With DFT-r2SCAN, we obtain for cubic perovskite CaVO3 (at 12 GPa) (remark: doubtful) a net magnetization of 0.1 μ_B/atom. Calculations on MgNiV4O8 (space group Cc) with PBE+U yield a net magnetization of 0.0 μ_B/atom. Calculations on InAlN2 (space group P3m1, no. 156) (+1.5% uniaxial strain along [1-100]) with GW (G0W0 from PBE) yield a theoretical minimum direct energy gap of 1.775 eV. In experiments on Al0.5In0.5N (alloy, wurtzite, P63mc), the optical gap is 2.56 eV (film, sputtered on sapphire, degenerate n-type 10^20-10^21 cm-3, Burstein-Moss shifted). Calculations on diamond (C) (-2% biaxial strain in the (001) plane) with DFT-PBEsol yield an effective mass of electrons of 0.39 m₀. As measured, unstrained C (diamond, Fd-3m) has an electron mass of 0.386 m_e (single crystal, conductivity, time-resolved cyclotron resonance). Calculations on HgZnS2 (space group P6_3mc, no. 186) with PET-OMAD-S (machine-learned potential) yield an average volume per atom of 22 Å3/atom. With rVV10, we obtain for TaSiC2 (space group P-4m2, no. 115) (on the lattice of VSiC2) a DOS(EF) of 0.491 states/eV per atom and an avg. Fermi velocity vF of 4.333 10⁵ m/s. With PBE+U, we obtain for KNa7Co2O6 (space group C2/m, no. 12) an E_form of -1.5 eV/atom. Calculations on cubic perovskite KMgF3 (space group Pm-3m, no. 221) (+2.4% biaxial strain in the (001) plane) with RPBE yield a theoretical bandgap of 7.1 eV. With DFT-PBE, we obtain for LiLa2ZnIn2 (space group P-6m2) a DOS within ~0.2 eV of EF of 1.121 states/eV per atom. With DFT-PBE, we obtain for fluorite-type LaH2 a DOS within ~0.2 eV of EF of 0.328 states/eV per atom, an avg. Fermi velocity vF of 4.956 10⁵ m/s, a Hill-averaged shear modulus GH of 33.61 GPa, a Young's modulus (Voigt–Reuss–Hill average) of 85.47 GPa, an elastic modulus C11 of 89.33 GPa and an elastic modulus C12 of 48.88 GPa. With DFT-PBEsol, we obtain for Fe2Pt3Ni3 (space group P4mm, no. 99) an E_form of -0.1 eV/atom. Calculations on Ge3Si3N8 (space group Pm) (+0.75% uniaxial strain along [100]) with DFT-PBEsol yield an effective mass of electrons of 0.36 m₀. With PBE+U, we obtain for BaGdCl5 (space group C2/c, no. 15) a net magnetization of 1.0 μ_B/atom. Calculations on Pd2PtCo3O6 (space group C2/m) (at 10 GPa) with PET-OMAD-S (machine-learned potential) yield an average volume per atom of 10 Å3/atom. With DFT-r2SCAN, we obtain for α-Zr2N2S (+2.4% biaxial strain in the (11-20) plane) (remark: without LO-TO splitting) a highest optical phonon frequency at Γ of 576 1/cm. With DFT-PBEsol, we obtain for CsW3O9 (space group P6/mmm, no. 191) (-0.5% uniaxial strain along [0001]) a unit-cell edge length a of 7.426 Å, a c-axis length of 3.807 Å, a crystal density of 7.565 g/cm3, an average distance from each atom to its closest neighbor of 2.021 Å, a shortest Cs–X distance (X in the first shell) of 3.325 Å and a longest Cs bond length in the first coordination shell of 4.173 Å. With rev-vdW-DF2, we obtain for WMo3Te8 (space group Pmm2, no. 25) (+2% uniaxial strain along [100]) a longest Te bond length in the first coordination shell of 2.746 Å and a strain averaged over the two transverse directions of -0.440 %. Calculations on PbCaO2 (space group Pmma, no. 51) with revPBE (remark: without LO-TO splitting) yield a highest optical phonon frequency at Γ of 274 1/cm. Calculations on SnSiO4 (space group Cmmm, no. 65) (+0.5% biaxial strain in the (010) plane) with DFT-PBEsol yield an average volume per atom of 10 Å3/atom. With PET-OMAD-S+D3(BJ) (machine-learned potential), we obtain for MgHg2SeTe2 (space group P3m1) (+2.25% shear strain between [0001] and [11-20]) an E(ε) − E(0) of 0.440 meV atom⁻¹ and a τ_shear of 0.202 GPa. Calculations on TiIr2NiSi4 (space group Pm, no. 6) with DFT (LDA) yield a theoretical bandgap of 0.0 eV. With DFT-PBE, we obtain for Hf4Si3Ge (space group P2/m, no. 10) a mean Hf-site bond distance (CN = 12) of 2.983 Å. Calculations on La2Lu2Si3 (space group P-6m2, no. 187) (at 1.5 GPa) with DFT-PBE yield a unit-cell edge length a of 4.633 Å, a c-axis length of 11.21 Å, a crystal density of 5.675 g/cm3 and an average distance from each atom to its closest neighbor of 2.736 Å. With DFT-r2SCAN, we obtain for GeSi9 (space group R3m, no. 160) a unit-cell edge length a of 3.861 Å, a c-axis length of 47.28 Å, a crystal density of 2.655 g/cm3 and an average distance from each atom to its closest neighbor of 2.357 Å. With DFT-PBE, we obtain for FeCoW2O8 (space group P2, no. 3) (+3% biaxial strain in the (001) plane) a net magnetization of 0.6 μ_B/atom. With DFT-r2SCAN, we obtain for a 2D slab of TaTeSe (+0.8% uniaxial strain in its plane, at right angles to a shortest lattice vector) a unit-cell edge length a of 3.575 Å, a b lattice parameter of 6.243 Å, an average distance from each atom to its closest neighbor of 2.665 Å, a vertical distance between the top and bottom atoms of 3.804 Å, a shortest Ta–X distance (X in the first shell) of 2.593 Å and a longest Ta bond length in the first coordination shell of 2.820 Å. With DFT-PBEsol, we obtain for gamma-Ni an average volume per atom of 10 Å3/atom. Measurements on it find a volume of 10.94 Å³/atom (diffraction). With DFT-PBEsol, we obtain for Ni2AgSn (space group Fm-3m, no. 225) an average volume per atom of 14 Å3/atom. Calculations on HfZr3TiN5 (space group Cm) with PET-MAD-S 1.6 (machine-learned potential) yield a lowest optical-branch frequency at the BZ center (negative for an imaginary mode) of 118.9 1/cm. Calculations on FeCoMnNi (space group Pmmm, no. 47) (-1% uniaxial strain along [100]) with PET-OMat-S (machine-learned potential) yield an average volume per atom of 11 Å3/atom. With mBJ, we obtain for Ge3SiO8 (space group P2, no. 3) a theoretical bandgap of 4.3 eV. With revPBE, we obtain for Ti2VMn2Zn3 (space group Amm2, no. 38) (+3% biaxial strain in the (001) plane) (remark: doubtful) a net magnetization of 0.5 μ_B/atom.